Relaxed structures from a DFT study of interstitial Ta in GeSe2 (I-42d)

They can include metastable forms and reference structures, such as a clean host or a free molecule. Learned potentials proposed many of the starting structures, and made any amorphous part.

A periodic cell (Ge16Se32Ta, charge -2, net moment 1 μB), relaxed in r2SCAN+rVV10 with forces of up to 0.13 eV/Å left:
49
Lattice="-11.5864 0 0 0 -11.5864 0 -5.7932 -5.7932 9.6418" pbc="T T T"
Ge -6.014 -0.181 0.011
Se -4.444 -4.195 0.934
Se -7.277 -7.386 1.042
Se -10.096 -10.163 1.05
Se -1.204 -7.133 1.129
Se -10.106 -4.213 1.239
Se -1.476 -1.439 1.24
Se -4.505 -10.451 1.261
Se -7.428 -1.444 1.387
Ge -5.885 -8.815 2.318
Ge -11.443 -8.652 2.287
Ge -5.802 -2.89 2.42
Ge -11.739 -3.006 2.462
Se -13.098 -10.031 3.297
Se -9.993 -7.102 3.327
Se -4.42 -7.265 3.362
Se -10.27 -13.134 3.645
Se -13.266 -4.319 3.597
Se -7.278 -4.33 3.646
Se -7.3 -10.083 3.713
Se -4.497 -13.122 3.793
Ge -2.919 -8.627 4.6
Ge -8.697 -8.476 4.764
Ge -8.73 -14.471 4.871
Ge -14.421 -14.331 5.204
Se -10.366 -9.887 5.563
Se -4.28 -10.158 5.762
Se -13.101 -7.213 5.851
Se -4.466 -4.515 5.878
Se -10.202 -4.418 5.977
Se -7.53 -12.853 6.082
Se -7.23 -7.187 6.077
Se -12.321 -12.084 6.537
Ge -14.637 -5.872 7.105
Ge -8.782 -5.835 7.226
Ge -14.341 -11.172 7.297
Ge -8.975 -11.742 7.741
Ta -11.105 -10.058 7.974
Se -15.751 -12.887 8.218
Se -13.071 -16.092 8.302
Se -7.142 -10.245 8.372
Se -15.967 -7.332 8.435
Se -7.327 -16.023 8.476
Se -10.149 -7.414 8.549
Se -13.433 -9.589 8.79
Se -9.612 -13.677 9.035
Ge -11.413 -12.237 9.284
Ge -17.161 -11.51 9.552
Ge -5.815 -5.87 9.621

A periodic cell (Ge32Se64Ta, charge -2, net moment 1 μB), relaxed in r2SCAN+rVV10:
97
Lattice="0 -11.5864 -9.6418 -11.5864 0 -9.6418 11.5864 0 -9.6418" pbc="T T T"
Se -1.511 -10.114 -25.438
Se 1.226 -9.97 -23.268
Se -4.254 -10.154 -22.976
Se -1.424 -7.195 -23.017
Ge -2.863 -5.815 -21.732
Ge -2.787 -11.165 -21.383
Ta 0.524 -10.029 -20.828
Se -1.364 -4.387 -20.575
Se -7.265 -10.22 -20.528
Se -4.303 -7.227 -20.495
Se 4.502 -10.281 -20.393
Se 1.514 -7.334 -20.43
Se -1.781 -9.546 -19.965
Ge 5.756 -5.853 -19.305
Ge -5.709 -5.762 -19.274
Ge 0.027 -5.798 -19.273
Ge -0.041 -0.107 -19.325
Se 1.54 -9.887 -18.34
Se -10.187 -10.197 -18.179
Se -7.191 -7.24 -18.164
Se 1.484 -4.306 -18.157
Se -1.442 -1.537 -18.078
Se -4.458 -10.274 -18.041
Se 7.355 -10.13 -17.983
Se 4.341 -7.246 -18.027
Se -4.221 -4.431 -18.007
Se -1.389 -7.06 -17.9
Ge -5.853 -8.742 -16.906
Ge 0.103 -8.656 -16.944
Ge 5.814 -8.713 -16.878
Ge 5.732 -2.938 -16.896
Ge -0.028 -3.008 -16.822
Ge -5.551 -2.914 -16.723
Se -10.111 -7.169 -15.991
Se -1.399 -10.153 -15.825
Se -7.349 -10.103 -15.694
Se -4.344 -7.352 -15.718
Se 7.214 -7.217 -15.688
Se -7.195 -4.365 -15.736
Se 1.381 -1.479 -15.68
Se 4.359 -10.128 -15.647
Se 1.412 -7.224 -15.552
Se -1.484 -4.354 -15.624
Se 4.299 -4.277 -15.577
Se -4.199 -1.549 -15.434
Ge -8.781 -8.554 -14.583
Ge -2.87 -8.804 -14.538
Ge 2.918 -8.667 -14.458
Ge 8.698 -8.654 -14.53
Ge 8.628 -2.946 -14.496
Ge 2.868 -2.781 -14.371
Ge -2.622 -2.818 -13.974
Se -4.347 -4.545 -13.439
Se -10.128 -4.407 -13.355
Se -4.353 -10.23 -13.346
Se 1.467 -10.159 -13.31
Se -7.243 -7.276 -13.323
Se 1.468 -4.359 -13.268
Se -7.257 -1.49 -13.312
Se -1.5 -7.379 -13.24
Se 4.353 -7.259 -13.196
Se 7.227 -4.367 -13.227
Se 4.079 -1.168 -13.169
Se -0.764 -0.563 -12.5
Ge -8.697 -5.856 -12.149
Ge -3.018 -5.91 -12.132
Ge 8.667 -0.077 -12.112
Ge 2.922 -5.759 -12.035
Ge 2.657 -0.118 -11.456
Se -1.543 -4.427 -10.955
Se -1.453 -10.242 -10.921
Se 1.455 -7.226 -10.877
Se -7.321 -4.432 -10.861
Se -10.162 -1.504 -10.928
Se -4.254 -1.345 -10.948
Se -4.41 -7.336 -10.832
Se 4.411 -4.34 -10.838
Se 7.322 -1.515 -10.82
Se 2.042 -2.066 -10.181
Ge 0.18 -0.676 -9.996
Ge -0.116 -5.866 -9.735
Ge -5.839 -0.106 -9.697
Ge 5.96 -0.045 -9.542
Se -1.538 -7.375 -8.602
Se -4.408 -4.338 -8.512
Se -7.302 -1.543 -8.509
Se -1.471 -1.543 -8.515
Se 1.289 -4.554 -8.353
Se 4.589 -1.485 -8.278
Ge -0.026 -8.71 -7.357
Ge -0.087 -2.974 -7.258
Se -4.386 -1.494 -6.069
Se 1.427 -1.543 -6.104
Se -1.509 -4.401 -6.021
Ge 2.924 -2.949 -4.905
Se -1.484 -1.491 -3.715
Ge 2.871 -0.052 -2.472

A periodic cell (Ge16Se32Ta, charge -2, net moment 1 μB), relaxed in r2SCAN+rVV10:
49
Lattice="-11.5864 0 0 0 -11.5864 0 -5.7932 -5.7932 9.6418" pbc="T T T"
Ge -5.992 -11.492 0.477
Se -10.136 -4.399 0.652
Se -4.315 -9.719 1.089
Se -6.995 -6.905 1.082
Ta -7.729 -3.866 1.216
Se -8.17 -1.607 1.236
Se -1.583 -1.318 1.192
Se -10.24 -10.189 1.302
Se -1.551 -7.326 1.332
Se -3.656 -4.801 1.431
Ge -5.292 -3.241 2.022
Ge -11.586 -2.799 2.265
Ge -11.692 -8.77 2.508
Ge -5.704 -8.49 2.479
Se -7.289 -9.992 3.414
Se -4.377 -13.205 3.46
Se -10.231 -7.229 3.584
Se -12.935 -4.307 3.572
Se -7.522 -4.564 3.651
Se -13.09 -10.146 3.812
Se -10.388 -13.024 3.854
Se -4.374 -7.196 3.941
Ge -14.363 -14.432 4.791
Ge -8.712 -8.619 4.763
Ge -8.899 -2.989 4.804
Ge -14.58 -8.775 5.073
Se -7.251 -13.117 5.693
Se -10.076 -10.193 5.874
Se -4.26 -4.354 5.889
Se -13.136 -12.972 6.092
Se -7.36 -7.301 6.148
Se -4.387 -10.272 6.163
Se -13.098 -7.28 6.217
Se -10.266 -4.381 6.169
Ge -8.573 -11.668 6.995
Ge -14.499 -5.698 7.322
Ge -8.83 -5.825 7.397
Ge -14.586 -11.768 7.73
Se -16.345 -13.535 8.124
Se -10.041 -13.127 8.137
Se -7.313 -15.832 8.342
Se -16.178 -7.107 8.28
Se -7.18 -10.371 8.36
Se -13.11 -15.867 8.549
Se -12.321 -9.806 8.608
Se -10.298 -7.122 8.682
Ge -5.839 -12.039 9.492
Ge -5.937 -17.274 9.625
Ge -11.034 -11.547 9.567

A periodic cell (Ge32Se64Ta, charge -2, net moment 1 μB), relaxed in r2SCAN+rVV10:
97
Lattice="0 -11.5864 -9.6418 -11.5864 0 -9.6418 11.5864 0 -9.6418" pbc="T T T"
Ge 0.013 -8.701 -26.505
Se -1.39 -10.141 -25.264
Se -4.323 -10.112 -22.96
Se -1.322 -7.242 -23.002
Se 1.475 -10.085 -22.913
Ge -2.732 -5.783 -21.798
Ge -8.642 -11.583 -21.702
Ge -2.899 -11.505 -21.685
Ge 2.926 -11.482 -21.618
Ge 2.89 -5.778 -21.626
Se -4.192 -7.263 -20.673
Se -7.219 -10.106 -20.5
Se -1.528 -10.025 -20.456
Se -1.369 -4.35 -20.499
Se 4.377 -10.139 -20.394
Se 1.499 -7.233 -20.377
Ge -5.791 -11.524 -19.255
Ge -0.067 -11.484 -19.282
Ge -5.253 -5.715 -19.258
Ge 0.027 -5.789 -19.218
Se 7.362 -9.847 -18.264
Se -7.064 -6.941 -18.239
Se 1.433 -10.11 -18.063
Se -4.41 -9.984 -18.086
Se -1.375 -1.449 -18.083
Se -10.118 -10.17 -18.008
Se -1.407 -7.25 -18.014
Se 4.406 -7.131 -17.981
Se 1.476 -4.349 -18.013
Se -3.694 -4.776 -17.721
Ge -5.304 -3.146 -17.222
Ge -5.876 -8.577 -16.865
Ge 5.921 -8.628 -16.907
Ge 0.02 -8.7 -16.796
Ge 0.099 -2.821 -16.824
Se 4.41 -10.127 -15.837
Se -10.093 -7.198 -15.762
Se -4.359 -1.5 -15.813
Se -1.492 -10.143 -15.651
Se -7.314 -10.045 -15.718
Se -4.409 -7.285 -15.552
Se 1.459 -7.27 -15.595
Se 7.277 -7.182 -15.6
Se -7.416 -4.423 -15.567
Se 4.406 -4.292 -15.584
Se 1.571 -1.438 -15.614
Se -1.306 -4.235 -15.529
Ge 3.04 -8.688 -14.498
Ge 8.74 -8.661 -14.495
Ge -2.875 -2.804 -14.473
Ge -2.969 -8.772 -14.396
Ge -8.708 -8.601 -14.444
Ge 2.915 -2.931 -14.304
Se 1.56 -10.185 -13.37
Se -1.554 -7.213 -13.331
Se 7.347 -4.361 -13.3
Se -4.343 -4.236 -13.284
Se 4.362 -7.279 -13.23
Se -7.25 -7.22 -13.191
Se -7.223 -1.498 -13.228
Se -1.458 -1.406 -13.199
Se 4.339 -1.39 -13.171
Se -4.377 -10.157 -13.114
Se 1.571 -4.411 -13.134
Se -10.179 -4.315 -13.1
Ge -2.944 -5.739 -12.085
Ge 8.644 -0.045 -11.89
Ge 2.967 -5.941 -11.627
Se 1.14 -7.634 -11.23
Se 1.237 -1.306 -11.03
Se -1.361 -10.125 -10.904
Se -4.386 -7.174 -10.881
Se -1.409 -4.474 -10.826
Se -7.232 -4.318 -10.827
Se -10.082 -1.416 -10.821
Se -4.345 -1.36 -10.832
Se 5.103 -3.938 -10.588
Se 7.207 -1.412 -10.64
Ge 0.029 -6.153 -9.85
Ge 0.039 -11.551 -9.644
Ge -5.772 -5.728 -9.605
Ge 5.704 -0.018 -9.206
Se 1.468 -4.325 -8.977
Se -4.324 -4.245 -8.45
Se -1.452 -7.237 -8.357
Ta 3.849 -3.79 -8.367
Se -7.207 -1.385 -8.386
Se -1.494 -1.305 -8.402
Se 3.428 -1.536 -8.347
Ge 0.054 -2.772 -7.277
Ge -5.773 -2.853 -7.178
Se -1.466 -4.242 -6.118
Se -4.347 -1.394 -5.977
Se 1.258 -1.365 -5.686
Ge -2.844 -2.835 -4.826
Ge 2.793 -2.864 -4.733
Se -1.467 -1.391 -3.564

A periodic cell (Ge16Se32Ta, net moment 1 μB), relaxed in r2SCAN+rVV10 with forces of up to 0.10 eV/Å left:
49
Lattice="-11.5864 0 0 0 -11.5864 0 -5.7932 -5.7932 9.6418" pbc="T T T"
Ge -11.629 -11.467 0.173
Se -7.296 -7.177 1.109
Se -10.264 -4.405 1.097
Se -4.319 -4.264 1.149
Se -4.451 -10.203 1.221
Se -7.28 -1.433 1.191
Se -1.51 -7.218 1.256
Se -1.474 -1.368 1.345
Se -10.142 -10.082 1.375
Ge -5.995 -8.754 2.39
Ge -11.628 -2.953 2.382
Ge -5.816 -2.894 2.372
Ge -11.567 -8.537 2.558
Se -9.933 -13.212 3.352
Se -4.432 -7.281 3.434
Se -7.165 -4.446 3.526
Se -4.378 -13.072 3.624
Se -13.037 -4.356 3.661
Se -7.39 -10.036 3.764
Se -12.822 -9.927 4.185
Se -10.258 -7.409 4.267
Ge -8.62 -3.031 4.75
Ge -2.944 -14.499 4.854
Ge -3.166 -8.65 4.863
Ge -8.371 -8.767 5.673
Se -10.38 -11.057 5.765
Se -13.317 -7.038 5.949
Se -6.976 -6.788 5.942
Se -7.18 -13.225 6.022
Se -13.093 -13.054 6.046
Se -4.451 -4.345 6.033
Se -4.511 -10.15 6.056
Se -10.093 -4.291 6.073
Ta -11.298 -8.786 6.192
Ge -8.723 -11.882 7.228
Ge -14.517 -11.526 7.223
Ge -8.567 -5.708 7.269
Ge -14.636 -5.646 7.416
Se -7.375 -10.204 8.23
Se -12.817 -9.955 8.2
Se -10.111 -7.455 8.186
Se -12.948 -15.928 8.417
Se -15.984 -13.021 8.384
Se -15.966 -7.145 8.649
Se -7.345 -15.828 8.694
Se -10.12 -13.182 8.656
Ge -5.926 -11.629 9.556
Ge -11.528 -11.548 9.6
Ge -11.578 -5.917 9.571

A periodic cell (Ge16Se32Ta, net moment 1 μB), relaxed in r2SCAN+rVV10 with forces of up to 0.16 eV/Å left:
49
Lattice="-11.5864 0 0 0 -11.5864 0 -5.7932 -5.7932 9.6418" pbc="T T T"
Ge -5.94 -5.829 0.031
Ge -0.103 -0.105 0.147
Se -1.368 -7.267 1.093
Se -7.313 -1.198 1.133
Se -10.087 -10.287 1.236
Se -4.34 -10.151 1.188
Se -4.514 -4.322 1.181
Se -7.324 -7.283 1.311
Se -10.215 -4.332 1.267
Se -1.534 -1.466 1.457
Ge -5.927 -2.738 2.292
Ge -11.484 -8.696 2.352
Ge -5.753 -8.702 2.407
Ge -11.697 -2.992 2.554
Se -4.021 -7.22 3.151
Se -7.508 -4.169 3.271
Se -4.449 -12.979 3.564
Se -12.995 -10.09 3.551
Se -10.16 -7.252 3.7
Se -13.181 -4.386 3.75
Se -10.345 -13.18 3.889
Se -7.056 -9.89 4.103
Ge -14.359 -8.522 4.702
Ge -3.009 -14.398 4.827
Ge -8.766 -3.034 4.917
Se -6.198 -6.476 5.059
Ge -8.913 -8.607 5.216
Se -13.155 -12.791 5.892
Se -10.381 -10.369 5.859
Se -4.353 -9.975 5.852
Se -7.371 -13.127 6.133
Se -13.094 -7.128 6.067
Se -9.779 -4.826 6.082
Se -4.391 -4.112 6.194
Ta -6.574 -8.259 6.422
Ge -8.915 -11.656 7.191
Ge -14.559 -11.454 7.234
Ge -8.261 -6.316 7.362
Ge -14.588 -5.727 7.402
Se -12.87 -15.779 8.237
Se -16.091 -12.895 8.284
Se -16.451 -7.518 8.323
Se -7.487 -10.061 8.382
Se -10.287 -13.085 8.48
Se -13.151 -10.092 8.534
Se -10.198 -7.302 8.474
Se -7.335 -16.071 8.635
Ge -11.571 -17.28 9.499
Ge -5.84 -11.46 9.59

A periodic cell (Ge32Se64Ta, charge -5), relaxed in r2SCAN+rVV10:
97
Lattice="0 -11.5864 -9.6418 -11.5864 0 -9.6418 11.5864 0 -9.6418" pbc="T T T"
Se -1.451 -10.098 -25.292
Ge 2.833 -8.723 -24.114
Ge -2.866 -8.639 -24.065
Se -4.282 -10.149 -22.913
Se 1.486 -10.033 -22.769
Se -1.4 -7.306 -22.789
Ge -2.837 -11.572 -21.672
Ge 2.855 -5.863 -21.718
Ge -2.836 -5.823 -21.597
Se -7.225 -10.094 -20.662
Se -1.403 -10.181 -20.429
Se 4.309 -10.238 -20.38
Se 1.535 -7.329 -20.414
Se -4.35 -7.228 -20.407
Se -1.344 -4.524 -20.306
Ge 5.849 -11.564 -19.241
Ge 0.059 -5.981 -19.091
Se -4.513 -9.991 -18.368
Se -10.209 -10.112 -18.06
Se 1.524 -10.105 -18.097
Se -7.358 -7.18 -18.144
Se 4.407 -7.23 -18.11
Se -1.358 -1.495 -18.07
Se 7.264 -10.094 -17.98
Se -4.441 -4.418 -18.004
Se 1.529 -4.399 -18.042
Se -1.289 -7.388 -17.844
Ge -5.9 -8.651 -16.99
Ge 5.585 -2.914 -16.996
Ge 11.56 -8.645 -16.854
Ge 5.852 -8.617 -16.829
Ge 0.174 -2.849 -16.837
Ge 0.083 -8.905 -16.403
Se -4.341 -7.282 -15.875
Se 1.825 -7.186 -15.922
Se -7.365 -10.127 -15.842
Se -10.131 -7.217 -15.702
Se -1.402 -4.291 -15.739
Se 4.481 -10.066 -15.562
Se 7.245 -7.162 -15.554
Se -7.261 -4.325 -15.608
Se 4.341 -4.292 -15.627
Se -4.35 -1.477 -15.635
Se 1.516 -1.485 -15.532
Se -2.225 -10.698 -15.304
Ge 2.967 -8.579 -14.484
Ge -2.842 -2.898 -14.488
Ge -3.216 -8.796 -14.378
Ge 8.813 -2.582 -14.061
Ge 3.003 -2.82 -14.029
Se -1.507 -7.317 -13.459
Se 1.395 -10.064 -13.421
Se -7.281 -7.22 -13.358
Se 1.332 -4.602 -13.406
Se -4.282 -4.366 -13.296
Se -1.424 -1.458 -13.251
Se -7.358 -1.424 -13.278
Se -10.187 -4.372 -13.223
Se 4.334 -7.252 -13.08
Se 7.394 -4.372 -13.149
Se 5.585 -1.551 -13.142
Se -4.861 -9.756 -13.027
Ge 3.137 -0.195 -12.358
Ge 2.805 -11.471 -12.144
Ge -2.821 -5.847 -12.142
Ge 2.765 -5.795 -12.048
Ge 8.82 -0.43 -12.042
Se -1.543 -10.2 -10.961
Se -7.218 -4.433 -10.961
Se 1.452 -1.449 -11.01
Se -4.269 -7.254 -10.901
Se -1.462 -4.367 -10.879
Se 4.235 -4.306 -10.863
Se -4.382 -1.423 -10.936
Se 1.399 -7.26 -10.75
Se -10.07 -1.281 -10.757
Se 7.532 -1.488 -10.232
Ge -5.914 -0.03 -9.754
Ge -0.094 -11.498 -9.661
Ge -5.748 -5.829 -9.72
Ge 5.71 -5.76 -9.69
Ge 0.2 -0.015 -9.652
Ge -0.059 -5.796 -9.611
Se -7.423 -1.535 -8.721
Se -4.434 -4.292 -8.555
Se -1.383 -1.383 -8.488
Se -1.51 -7.212 -8.378
Se 1.346 -4.338 -8.388
Se 4.356 -1.374 -8.34
Ge -0.127 -2.897 -7.192
Ge 5.749 -2.88 -7.205
Se -4.383 -1.285 -6.902
Se 1.405 -1.475 -6.053
Se -1.673 -4.146 -5.966
Ge 2.808 -2.911 -4.814
Ta -4.308 -0.379 -4.569
Se -1.034 -1.986 -2.929

A periodic cell (Ge16Se32Ta, charge -5), relaxed in r2SCAN+rVV10 with forces of up to 0.10 eV/Å left:
49
Lattice="-11.5864 0 0 0 -11.5864 0 -5.7932 -5.7932 9.6418" pbc="T T T"
Ge -6.014 -5.947 0.418
Ge -11.48 -5.604 0.699
Ta -1.437 -3.395 0.733
Se -3.473 -4.555 0.988
Se -10.24 -10.276 1.128
Se -4.475 -10.138 1.229
Se -7.659 -7.732 1.178
Se -7.37 -1.079 1.155
Se -1.797 -0.974 1.349
Se -1.383 -7.413 1.408
Ge -5.638 -2.893 1.773
Se -9.59 -5.056 2.08
Ge -10.811 -3.042 2.145
Ge -6.08 -8.855 2.436
Ge -11.687 -9.001 2.517
Se -4.329 -12.993 3.357
Se -9.82 -13.019 3.549
Se -4.555 -7.345 3.55
Se -6.864 -4.188 3.483
Se -12.787 -4.079 3.558
Se -13.228 -10.322 3.737
Se -10.282 -7.671 3.842
Se -7.274 -10.354 3.857
Ge -2.93 -2.79 4.612
Ge -8.326 -14.414 4.79
Ge -3.042 -8.719 4.785
Ge -8.768 -8.98 5.083
Se -7.411 -7.064 5.688
Se -4.342 -4.311 5.829
Se -10.027 -4.205 5.825
Se -4.437 -10.275 5.884
Se -13.201 -7.238 5.942
Se -13.217 -13.061 6.113
Se -7.231 -13.026 6.244
Se -10.115 -10.337 6.397
Ge -8.765 -5.721 7.094
Ge -14.528 -5.664 7.181
Ge -14.634 -11.549 7.344
Ge -8.726 -11.749 7.978
Se -12.891 -15.768 8.073
Se -6.78 -9.248 8.096
Se -7.249 -15.871 8.223
Se -16.072 -7.181 8.265
Se -10.244 -7.157 8.284
Se -10.685 -13.193 8.389
Se -16.215 -12.792 8.595
Se -13.222 -10.205 8.574
Ge -11.69 -17.25 9.497
Ge -5.992 -5.81 9.539

A periodic cell (Ge16Se32Ta, charge -4, net moment 1 μB), relaxed in r2SCAN+rVV10 with forces of up to 0.11 eV/Å left:
49
Lattice="-11.5864 0 0 0 -11.5864 0 -5.7932 -5.7932 9.6418" pbc="T T T"
Ge -11.355 -5.709 0.032
Ge -11.589 -0.078 0.02
Se -4.635 -10.55 1.034
Se -7.227 -7.394 1.033
Se -4.481 -4.092 0.97
Se -10.133 -10.135 1.144
Se -1.228 -7.128 1.226
Se -10.071 -4.173 1.297
Se -7.474 -1.285 1.297
Se -1.404 -1.4 1.375
Ge -5.83 -8.942 2.199
Ge -5.895 -2.677 2.31
Ge -11.506 -8.685 2.396
Ge -11.681 -2.977 2.578
Se -4.441 -7.322 3.304
Se -9.992 -7.139 3.347
Se -13.16 -10.036 3.444
Se -7.297 -10.164 3.605
Se -7.264 -4.238 3.563
Se -4.515 -13.01 3.732
Se -13.235 -4.274 3.678
Se -10.259 -13.126 3.811
Ge -2.965 -8.562 4.682
Ge -8.608 -8.527 4.702
Ge -8.69 -14.518 4.942
Ge -14.577 -14.299 5.202
Se -10.293 -9.895 5.568
Se -4.605 -4.561 5.613
Se -7.086 -7.144 5.805
Se -4.297 -10.117 5.859
Se -13.162 -7.13 5.938
Se -7.475 -12.873 6.117
Se -10.1 -4.52 6.055
Se -12.335 -12.176 6.607
Ge -14.76 -5.674 7.068
Ge -8.704 -6.119 7.223
Ge -14.327 -11.138 7.374
Ge -8.918 -11.77 7.788
Ta -11.004 -10.074 7.996
Se -13.572 -15.722 8.322
Se -15.732 -12.849 8.34
Se -7.326 -16.148 8.444
Se -15.983 -7.277 8.398
Se -7.131 -10.249 8.522
Se -9.669 -7.836 8.646
Se -13.329 -9.575 8.823
Se -9.575 -13.741 9.014
Ge -11.431 -12.342 9.134
Ge -11.951 -5.966 9.085

A periodic cell (Ge32Se64Ta, charge -4, net moment 1 μB), relaxed in r2SCAN+rVV10:
97
Lattice="0 -11.5864 -9.6418 -11.5864 0 -9.6418 11.5864 0 -9.6418" pbc="T T T"
Se -1.461 -10.008 -25.327
Ge -2.799 -8.525 -24.042
Se 1.37 -10.032 -23.357
Se -4.178 -10.105 -22.986
Se -1.366 -7.027 -22.885
Ge 2.908 -6.233 -21.808
Ge -2.708 -11.18 -21.407
Ta 0.638 -10.074 -20.919
Se -7.263 -10.261 -20.59
Se -4.303 -7.163 -20.57
Se 1.983 -7.896 -20.367
Se 4.597 -10.291 -20.335
Se -1.762 -4.091 -20.308
Se -1.64 -9.53 -20.038
Ge 0.165 -5.63 -19.711
Ge 5.774 -5.919 -19.301
Ge -5.68 -5.776 -19.258
Ge -0.071 -0.105 -19.285
Se 1.527 -10.004 -18.305
Se -4.39 -10.292 -18.211
Se -10.183 -10.194 -18.181
Se -7.152 -7.288 -18.184
Se -1.238 -6.916 -18.073
Se 1.448 -4.171 -18.148
Se 7.449 -10.162 -17.888
Se 4.435 -7.289 -17.919
Se -4.267 -4.418 -17.916
Se -1.456 -1.443 -17.931
Ge 0.11 -8.546 -17.092
Ge -5.772 -8.809 -16.998
Ge 5.727 -2.949 -16.96
Ge 5.919 -8.732 -16.778
Ge 0.003 -2.993 -16.768
Ge -5.622 -2.925 -16.647
Se -9.988 -7.192 -16.019
Se -1.312 -10.115 -15.908
Se -7.268 -10.201 -15.831
Se -4.284 -7.399 -15.813
Se -7.271 -4.397 -15.721
Se 4.418 -10.13 -15.572
Se 1.467 -7.204 -15.621
Se 7.268 -7.171 -15.616
Se -1.511 -4.322 -15.587
Se 4.307 -4.265 -15.608
Se 1.379 -1.438 -15.581
Se -4.268 -1.571 -15.344
Ge -8.623 -8.627 -14.659
Ge -2.813 -8.835 -14.613
Ge 2.911 -8.656 -14.477
Ge -8.774 -3.091 -14.444
Ge 2.91 -2.754 -14.369
Ge -2.678 -2.865 -13.917
Se -7.065 -7.24 -13.577
Se -4.326 -10.2 -13.365
Se -4.391 -4.63 -13.417
Se 1.446 -10.158 -13.349
Se -1.482 -7.392 -13.287
Se 1.509 -4.345 -13.268
Se 7.175 -4.337 -13.342
Se -7.35 -1.569 -13.292
Se 4.355 -7.282 -13.17
Se -10.152 -4.573 -13.179
Se 4.191 -1.213 -13.147
Se -0.699 -0.596 -12.589
Ge -3.02 -5.983 -12.139
Ge 2.942 -5.755 -12.028
Ge 8.717 -5.594 -12.017
Ge 2.76 -0.143 -11.451
Se -4.253 -1.395 -11.057
Se -1.552 -4.473 -10.979
Se -1.442 -10.229 -10.925
Se 1.464 -7.234 -10.89
Se -7.412 -4.669 -10.87
Se -10.212 -1.508 -10.913
Se -4.35 -7.413 -10.78
Se 4.416 -4.352 -10.791
Se 7.38 -1.512 -10.79
Se 2.107 -2.091 -10.178
Ge 0.229 -0.71 -10.079
Ge -5.813 -0.163 -9.793
Ge -0.121 -5.89 -9.743
Ge 6.046 -0.041 -9.49
Se -1.513 -7.387 -8.569
Se -4.402 -4.353 -8.559
Se -7.302 -1.59 -8.618
Se -1.442 -1.558 -8.595
Se 1.28 -4.571 -8.374
Se 4.612 -1.449 -8.252
Ge 0.033 -8.686 -7.319
Ge -0.102 -2.983 -7.285
Se -4.388 -1.47 -6.183
Se -1.544 -4.385 -6.054
Se 1.4 -1.618 -6.045
Ge -2.991 -2.9 -4.907
Se -1.503 -1.423 -3.808
Ge -2.913 -0.059 -2.48
Ge 2.813 -0.068 -2.484

A periodic cell (Ge32Se64Ta, charge -4, net moment 1 μB), relaxed in r2SCAN+rVV10:
97
Lattice="0 -11.5864 -9.6418 -11.5864 0 -9.6418 11.5864 0 -9.6418" pbc="T T T"
Se -0.918 -10.079 -25.036
Se 1.263 -11.029 -23.321
Ta 0.55 -8.627 -23.328
Se -1.778 -7.247 -23.336
Ge 3.239 -8.64 -23.223
Se -4.445 -10.219 -23.045
Ge 3.01 -5.598 -21.329
Se 4.148 -9.797 -21.214
Se 1.15 -7.903 -21.049
Se -1.445 -10.159 -20.751
Se -4.409 -7.292 -20.633
Se -1.454 -4.47 -20.559
Se -7.189 -10.153 -20.487
Ge -0.01 -6.14 -19.628
Ge -0.047 -11.534 -19.368
Ge -11.451 -11.565 -19.314
Ge 5.822 -11.175 -19.267
Ge -5.805 -5.886 -19.306
Se 4.275 -7.148 -18.499
Se 1.474 -4.591 -18.446
Se -10.03 -10.055 -18.174
Se -4.365 -4.415 -18.154
Se -1.29 -1.494 -18.168
Se -4.366 -10.105 -18.067
Se 1.362 -10.116 -18.083
Se -1.532 -7.277 -18.123
Se -7.216 -7.292 -18.016
Se 7.347 -9.876 -17.661
Ge 0.112 -3.148 -17.142
Ge 5.642 -8.362 -16.956
Ge -0.079 -8.653 -16.904
Ge 5.798 -2.849 -16.81
Ge -5.829 -8.751 -16.73
Se 4.178 -9.94 -15.876
Se -1.412 -4.445 -15.853
Se 1.494 -1.681 -15.901
Se -4.228 -1.511 -15.82
Se -4.279 -7.275 -15.695
Se 1.323 -7.171 -15.682
Se 4.38 -4.379 -15.668
Se -7.209 -4.311 -15.693
Se -1.405 -10.125 -15.597
Se -10.19 -7.226 -15.62
Se 6.586 -6.886 -15.453
Se -7.303 -9.997 -15.428
Ge 8.271 -8.766 -15.164
Ge -2.805 -2.956 -14.618
Ge 2.802 -8.607 -14.513
Ge 2.905 -2.971 -14.48
Ge -2.879 -8.691 -14.418
Ge 8.686 -2.841 -14.4
Se -7.207 -1.297 -13.477
Se -4.28 -4.372 -13.419
Se -7.079 -6.677 -13.324
Se 1.375 -4.316 -13.251
Se -1.468 -1.495 -13.324
Se -4.293 -10.102 -13.159
Se 1.453 -10.08 -13.228
Se -1.433 -7.225 -13.238
Se 4.187 -7.164 -13.219
Se 7.236 -4.283 -13.205
Se -10.036 -4.193 -13.18
Se 4.33 -1.641 -13.141
Ge -3.015 -0.019 -12.219
Ge 2.974 -11.545 -12.132
Ge -2.892 -5.755 -12.087
Ge 8.679 -5.836 -12.14
Ge 2.862 -0.086 -12.085
Ge 2.757 -5.762 -11.97
Ge 8.719 -0.003 -11.949
Se -6.829 -3.913 -11.009
Se -1.463 -4.285 -10.883
Se -4.356 -1.481 -10.868
Se -10.041 -1.417 -10.925
Se -1.357 -10.137 -10.832
Se -4.299 -7.091 -10.773
Se 4.3 -4.394 -10.786
Se 1.325 -7.186 -10.74
Se 7.308 -1.301 -10.632
Se 1.605 -1.426 -10.547
Ge -5.772 -5.519 -9.723
Ge -0.168 -5.762 -9.565
Ge -5.748 -0.017 -9.632
Se -1.608 -7.306 -8.479
Se -1.499 -1.378 -8.491
Se 4.505 -1.35 -8.47
Se 1.322 -4.349 -8.378
Se -4.306 -4.282 -8.309
Se -7.214 -1.317 -8.296
Ge 0.054 -8.622 -7.324
Ge 5.795 -2.895 -7.324
Ge -0.034 -2.769 -7.229
Se 1.507 -1.371 -6.138
Se -1.436 -4.233 -5.997
Se -4.38 -1.403 -5.916
Ge 2.895 -2.866 -4.87
Se -1.434 -1.413 -3.579
